M06-HF predicts that NaLiGa2Te4 in I-4 has a computed smallest direct gap of 7.034 eV.
HLE17 gives wurtzite CdS (uniaxial [0001] strain of +2%) a computed smallest direct gap of 2.168 eV. Experiment gives unstrained CdS (P63mc) a band gap of 2.41 eV.
HSE gives ordered Cd₀.₈Hg₀.₂Te in R3m, rhombohedral (+4.5% [112̄0]/[0001] shear strain) a computed smallest direct gap of 0.923 eV, an energy relative to the unstrained cell of 2.913 meV/atom and a shear stress of 0.587 GPa. When unstrained Cd0.8Hg0.2Te (alloy, F-43m) is measured, the band gap is 1.05 eV (300 K, optical transmission).
GGA-PBEsol predicts that Sb₄O₇ in P1̄, triclinic (same cell size and shape as Bi₄O₇) has a computed smallest direct gap of 2.006 eV.
GGA-PBEsol predicts that Li₃H₃I₂ClBr₃ in Cm, monoclinic (ε_biax = +0.5% in the (001) plane) has a computed smallest direct gap of 3.869 eV.
HSE gives SnGeSi₄ in P3m1, trigonal (uniaxial [0001] strain of +0.8%) (remark: doubtful) a computed smallest direct gap of 0.511 eV.
GGA-PBEsol gives antiperovskite Li₃SeF a computed smallest direct gap of 4.024 eV.
HSE predicts that Sr₂MgSb₂ (strontium magnesium antimonide) in Cmc2₁, orthorhombic has a computed smallest direct gap of 1.677 eV.
HSE predicts that AuCd₂AlSe₄ (gold cadmium aluminum selenide) in I4̄2m, tetragonal has a computed smallest direct gap of 1.200 eV.
HSE gives rhombohedral LaAlO3 in R-3c (+0.8% biaxial strain in the (10-10) plane) a computed smallest direct gap of 5.166 eV. In experiments on unstrained LaAlO3 (R-3c), the band gap is 5.6 eV (single crystal, optical measurement).
r²SCAN+D3(BJ) gives delta-GaSe in P63mc (-1% uniaxial strain along [11-20]) a computed smallest direct gap of 1.573 eV. Experimentally, GaSe (P63mc) has a band gap of 2.3 eV (film, 3 layers, 77 K, scanning tunnelling spectroscopy).
rVV10 gives CdPSeTe₂ in C2/m, monoclinic a computed smallest direct gap of 0.496 eV.
rev-vdW-DF2 gives Na₂GeBr₂Cl₂ in Cmmm, orthorhombic (uniaxial [010] strain of +3%) a computed smallest direct gap of 2.975 eV.
r²SCANh predicts that ordered Mg₀.₆Zn₀.₄O in C2/m, monoclinic has a computed smallest direct gap of 4.620 eV.
GGA-PBEsol predicts that Pb₂Sn₂HgS₅ (lead tin mercury sulfide) in Cm, monoclinic (ε_biax = -0.75% in the (010) plane) has a computed smallest direct gap of 0.367 eV.
TASK predicts that YZnAsO in P4/nmm, tetragonal (same cell size and shape as YZnPO) has a computed smallest direct gap of 2.113 eV. In experiments on unstrained YZnAsO (P4/nmm), the band gap is 1.9 eV (optical).